cubic Laves phase GdIr2 by RPBE -> net magnetic moment μ 2.34 Bohr magnetons per atom; vs expt.: saturation moment per atom = 2.28 μB (cubic Laves)
perovskite KNiF3 [Pm-3m, No. 221] by PBE0 -> calculated smallest valence-to-conduction band separation at the same k-point 7.00 eV; vs expt.: band gap = 6.2 eV (cubic perovskite, approximate value)
K2PdSe10 [Pbam, No. 55] by PBEsol -> lattice constant a 8.187 Å, lattice parameter b 16.221 Å, c-axis length 11.030 Å
B19 TiPd [Pmma] by rVV10 -> lattice constant a 4.620 Å, lattice parameter b 2.818 Å, c-axis length 4.912 Å; vs expt.: a = 4.55 Å (powder, X-ray diffraction, on the paper's own axes)